We ran DFT-r2SCAN on ordered Sn0.5Si0.5Pb3 (P3m1) and found that its formation enthalpy is 0.3 eV/atom. We ran DFT-r2SCAN on YScIrZn (F-43m) and found that its ρ(300 K) is 20 micro-ohm cm. We ran DFT-PBEsol on AgBi3O6 (P2/m) and found that its volume per atom is 15 Å^3/atom. When CuF6K2Na (Fm-3m) is calculated with SCAN, the net spin moment is 0.2 Bohr magnetons per atom. When C5Si4Ti (I-4) is calculated with PET-OMAD-S+D3(BJ) (machine-learned potential), the frequency of the lowest Γ-point optical mode (negative values denote imaginary frequencies) is 277.9 cm-1, the lattice thermal conductivity (κ_xx + κ_yy + κ_zz)/3 at 300 K is 112.7 W/(m K), the in-plane (⊥ c) lattice thermal conductivity at 300 K is 109.3 W/(m K), the lattice thermal conductivity κ_L along c at 300 K is 119.5 W/(m K) and the average lattice thermal conductivity of the isotopically pure crystal at 300 K is 122.8 W/(m K). When hcp Ni (P63/mmc) (+4.5% shear strain between [1-100] and [11-20]) is calculated with DFT-PBEsol, the net spin moment is 0.6 Bohr magnetons per atom. In experiments on unstrained Ni (fcc, Fm-3m), the saturation moment per atom is 0.61 μB (298 K). When Ba2La4O7S (R3m) ((0001) in-plane biaxial strain of +3%) is calculated with PET-OMAD-S+D3(BJ) (machine-learned potential) (remark: without LO-TO splitting), the highest-frequency Γ mode without LO–TO splitting is 470 cm-1. We ran B3PW91 on InLiO2 (I4_1/amd) and found that its calculated energy gap is 3.7 eV. When InLiO2 (I41/amd) is measured, the band gap is 4.0 eV (tetragonal, powder, UV-vis diffuse reflectance).